Simulation summary

When tetragonal Ti₂LaBaO₅ (No. 123) is calculated with DFT-r2SCAN, the lattice constant a is 3.981 Å, the lattice constant c is 7.668 Å, the density is 6.175 g/cm³ and the mean distance to the nearest neighbour is 2.157 Å.
When trigonal SnHfS₄ (No. 156) (uniaxial strain ε = +4.5% along [1-100]) is calculated with HSE06+D3, the lattice constant a is 3.749 Å, the lattice constant c is 12.04 Å, the density is 4.952 g/cm³, the mean distance to the nearest neighbour is 2.541 Å, the shortest distance from S to its first shell of neighbours is 2.536 Å and the longest distance from S to its first shell of neighbours is 2.622 Å.
We ran DFT-r2SCAN on rhombohedral AuSiAs (No. 160) and found that its lattice constant a is 3.648 Å, its lattice constant c is 17.68 Å, its density is 7.334 g/cm³ and its mean distance to the nearest neighbour is 2.333 Å.
We ran DFT-r2SCAN on cubic InCuNiHf (No. 216) and found that its lattice constant a is 6.284 Å, its density is 11.12 g/cm³, its mean distance to the nearest neighbour is 2.721 Å, its shortest distance from Ni to its first shell of neighbours is 2.721 Å and its longest distance from Ni to its first shell of neighbours is 2.721 Å.
Experiment gives unstrained Cu2BaGeS4 (P3121) a = 6.209 Å (single crystal, 296 K, single-crystal X-ray diffraction). Experiment gives unstrained Cu2BaGeS4 (trigonal) a density of 4.32 g/cm³ (directly measured, not X-ray). We ran DFT-r2SCAN on trigonal Cu₂BaGeS₄ (No. 152) (+1.6% isotropic strain within the (0001) plane) and found that its lattice constant a is 6.326 Å, its lattice constant c is 15.28 Å, its density is 4.377 g/cm³, its mean distance to the nearest neighbour is 2.390 Å, its shortest distance from Ba to its first shell of neighbours is 3.162 Å and its longest distance from Ba to its first shell of neighbours is 4.034 Å.
We ran DFT-HSE06 on Zn7Se6Te (Imm2) and found that its lattice constant a is 4.080 Å, its lattice constant b is 28.55 Å, its lattice constant c is 5.755 Å, its density is 5.247 g/cm³, its mean distance to the nearest neighbour is 2.480 Å and its mean distance from Se to its 4 nearest neighbours is 2.477 Å.
When rhombohedral SrBaSe₂O₆ (No. 148) is calculated with DFT-r2SCAN, the lattice constant a is 5.862 Å, the lattice constant c is 18.12 Å, the density is 4.424 g/cm³, the mean distance to the nearest neighbour is 1.895 Å, the shortest distance from Ba to its first shell of neighbours is 2.799 Å and the longest distance from Ba to its first shell of neighbours is 2.799 Å.
When orthorhombic IrTi₂Si₂ (No. 71) is calculated with DFT-r2SCAN, the lattice constant a is 3.745 Å, the lattice constant b is 5.132 Å, the lattice constant c is 7.665 Å, the density is 7.757 g/cm³, the mean distance to the nearest neighbour is 2.460 Å and the mean distance from Ir to its 4 nearest neighbours is 2.350 Å.
Experimentally, MgTe (P63mc) has a = 4.52, c = 7.33 Å (wurtzite) and a density of 3.86 g/cm³ (wurtzite, calculated density). We ran DFT-r2SCAN on wurtzite MgTe and found that its lattice constant a is 4.573 Å, its lattice constant c is 7.450 Å, its density is 3.739 g/cm³, its mean distance to the nearest neighbour is 2.797 Å and its mean distance from Te to its 4 nearest neighbours is 2.798 Å.
We ran r²SCAN+D3(BJ) on ZrTiS3Se (Cm) and found that its lattice constant a is 6.198 Å, its lattice constant b is 3.580 Å, its lattice constant c is 11.71 Å, its density is 4.015 g/cm³, its mean distance to the nearest neighbour is 2.511 Å and its mean distance from Ti to its 6 nearest neighbours is 2.506 Å.
When BiCuO4 (Cmmm) (-0.5% biaxial strain in the (001) plane) is calculated with DFT-r2SCAN, the lattice constant a is 6.482 Å, the lattice constant b is 6.502 Å, the lattice constant c is 3.300 Å, the density is 8.035 g/cm³, the mean distance to the nearest neighbour is 1.961 Å and the shortest distance from O to its first shell of neighbours is 1.880 Å.
We ran r²SCAN+D3(BJ) on monoclinic In₂BiSbTe₆ (No. 6) (+1.5% isotropic strain within the (001) plane) and found that its lattice constant a is 7.547 Å, its lattice constant b is 4.365 Å, its lattice constant c is 10.37 Å, its density is 6.654 g/cm³, its mean distance to the nearest neighbour is 2.976 Å and its shortest distance from In to its first shell of neighbours is 2.891 Å.
When tetragonal AgScF₄ (No. 123) is calculated with DFT-r2SCAN, the lattice constant a is 3.584 Å, the lattice constant c is 5.901 Å, the density is 5.013 g/cm³ and the mean distance to the nearest neighbour is 2.211 Å.
We ran DFT-r2SCAN on rhombohedral Ga₃B₂P₃Sb₂ (No. 160) (+1% isotropic strain within the (0001) plane) and found that its lattice constant a is 3.831 Å, its lattice constant c is 46.99 Å, its density is 4.732 g/cm³, its mean distance to the nearest neighbour is 2.263 Å, its shortest distance from B to its first shell of neighbours is 1.970 Å and its longest distance from B to its first shell of neighbours is 2.283 Å.
When trigonal Zn₅MgTe₆ (No. 156) is calculated with DFT-r2SCAN, the lattice constant a is 4.356 Å, the lattice constant c is 21.48 Å, the density is 5.256 g/cm³, the mean distance to the nearest neighbour is 2.657 Å, the shortest distance from Zn to its first shell of neighbours is 2.643 Å and the longest distance from Zn to its first shell of neighbours is 2.665 Å.
When trigonal Al₃GaN₃Sb (No. 156) is calculated with r²SCAN+rVV10, the lattice constant a is 3.098 Å, the lattice constant c is 13.91 Å, the density is 4.518 g/cm³ and the mean distance to the nearest neighbour is 2.007 Å.
When WPtCu (P4/nmm) (-1% biaxial strain in the (110) plane) is calculated with DFT-r2SCAN, the lattice constant a is 2.754 Å, the lattice constant c is 11.13 Å, the density is 17.41 g/cm³, the mean distance to the nearest neighbour is 2.601 Å, the shortest distance from W to its first shell of neighbours is 2.709 Å and the longest distance from W to its first shell of neighbours is 2.927 Å.
When rhombohedral SnSrNa₂Br₆ (No. 146) is calculated with DFT-HSE06, the lattice constant a is 7.594 Å, the lattice constant c is 20.34 Å, the density is 3.589 g/cm³ and the mean distance to the nearest neighbour is 2.965 Å.
We ran r²SCAN+D3(BJ) on tetragonal V₃S₂ (No. 139) and found that its lattice constant a is 3.074 Å, its lattice constant c is 15.10 Å, its density is 5.048 g/cm³, its mean distance to the nearest neighbour is 2.392 Å, its shortest distance from S to its first shell of neighbours is 2.381 Å and its longest distance from S to its first shell of neighbours is 2.436 Å.
We ran DFT-HSE06 on tetragonal In₂CuAgS₄ (No. 82) (under 4 GPa) and found that its lattice constant a is 5.592 Å, its lattice constant c is 11.18 Å, its density is 5.030 g/cm³, its mean distance to the nearest neighbour is 2.361 Å and its mean distance from the S site to its 4 nearest neighbours is 2.423 Å.
We ran DFT-r2SCAN on CuAu-ordered AlGaN₂ and found that its lattice constant a is 3.140 Å, its lattice constant c is 4.425 Å, its density is 4.745 g/cm³, its mean distance to the nearest neighbour is 1.906 Å, its shortest distance from Al to its first shell of neighbours is 1.891 Å and its longest distance from Al to its first shell of neighbours is 1.891 Å.
We ran DFT-r2SCAN on tetragonal Co₃TaTi₄ (No. 123) (uniaxial strain ε = +0.8% along [110]) and found that its lattice constant a is 3.003 Å, its lattice constant c is 12.46 Å, its density is 8.118 g/cm³, its mean distance to the nearest neighbour is 2.587 Å, its shortest distance from Ti to its first shell of neighbours is 2.530 Å and its longest distance from Ti to its first shell of neighbours is 3.003 Å.
When RbBaSb (P4/nmm) is calculated with DFT-r2SCAN, the lattice constant a is 6.012 Å, the lattice constant c is 8.552 Å, the density is 3.701 g/cm³ and the mean distance to the nearest neighbour is 3.640 Å.
Experimentally, unstrained MgSe (phase not stated) has a density of 4.21 g/cm³. When zinc-blende MgSe (No. 216) (+1.5% isotropic strain within the (111) plane) is calculated with DFT-r2SCAN, the lattice constant a is 5.976 Å, the density is 3.216 g/cm³, the mean distance to the nearest neighbour is 2.575 Å, the shortest distance from Mg to its first shell of neighbours is 2.575 Å, the longest distance from Mg to its first shell of neighbours is 2.592 Å and the strain normal to the (111) plane is -1.135 %.